First-principles data

| Formula | Symmetry | System | Theory | Remark | Result | lab value |
|---|---|---|---|---|---|---|
| PbGa8 | I4/mmm | using the Al8Pb cell parameters | SOGGA | - | density of electronic states g(E) within roughly 0.2 eV on either side of the Fermi level 0.389 states/eV per atom | - |
| TaW7 | C2/m | - | AM05 | doubtful: it includes the strain energy of another functional's geometry | energy relative to the Immm phase -0.18 meV per atom | - |
| Zn3SbI3 | Pm | - | PET-OMat-S (machine-learned potential) | - | Voigt–Reuss–Hill shear modulus 10.07 GPa; modulus of elasticity (Hill average) 25.30 GPa; Voigt-Reuss-Hill Poisson ratio ν_VRH 0.256; longitudinal sound speed in the polycrystalline material 2.579 km s⁻¹; transverse sound velocity vt of the polycrystalline aggregate 1.478 km s⁻¹; θD^el 148.1 K | - |
| Ni5Pd5Co2 | C2/m | - | r²SCAN | - | crystallographic density Dx 10.38 g/cc; mean NN distance 2.538 angstrom; lattice parameter a 11.27 angstrom; unit cell dimension b 3.584 angstrom; c 8.375 angstrom; interaxial angle β in the conventional cell 116.9 deg | - |
| Mn3CoGa4 | P4/mmm | on the lattice of Mn3CoAl4 | r²SCAN | doubtful | density of electronic states g(E) within roughly 0.2 eV on either side of the Fermi level 0.510 states/eV per atom; spin polarisation near the Fermi level -12.83 %; highest spin magnetic moment among all atomic sites 3.080 Bohr magnetons | - |
| MgCoMn2 | F-43m | - | GGA-PBEsol | doubtful | net magnetization 0.26 μ_B/atom | - |
| Zn2AgHf | Fm-3m | - | GGA-PBEsol | - | volume 16.0 Å³ per atom | - |
| SnSc2CdO6 | R3 | - | GGA-PBEsol | without LO-TO splitting | highest-frequency Γ mode without LO–TO splitting 635 1/cm | - |
| Y2H2BrI3 | P-6m2 | P3m1 site ordering, fraction of unlike pairs = 15% | r2SCAN+D3(BJ) | - | formation energy -1.67 eV/atom | - |
| CaMn2Sb2 | P-3m1 | - | LDA | not the ground state | density of electronic states g(E) within roughly 0.2 eV on either side of the Fermi level 1.264 states/eV per atom; spin polarisation near the Fermi level -53.91 %; highest spin magnetic moment among all atomic sites 3.630 Bohr magnetons | ordered moment = 3.4 μB (for Mn, neutron diffraction) |
| LiNbRuPb | F-43m | - | HSE06 | - | calculated minimum direct band gap 1.663 eV; harmonic mean of the directional hole effective masses 0.547 m0 | - |
| Pd2NpSi2 | I4/mmm | - | HSE06 | not the ground state | density of electronic states g(E) within roughly 0.2 eV on either side of the Fermi level 0.455 states/eV per atom; spin polarisation near the Fermi level -3.25 %; highest spin magnetic moment among all atomic sites 3.801 Bohr magnetons | - |
| CdRbSbCl6 | P312 | - | r²SCAN | - | volume 32.8 Å³ per atom | - |
| Na2Li2MgZnTe4 | Cm | +1.2% uniaxial strain along [010] | HSE06 | - | volume 27.5 Å³ per atom | - |
| BiCuS | P1 | - | r2SCAN+D3(BJ)-ATM | - | formation energy -0.19 eV/atom | - |
| AuScBaTe3 | Cmcm | under biaxial strain of -2.4% in the (001) plane, other dimensions fixed | revPBE0 | - | calculated minimum direct band gap 1.725 eV | - |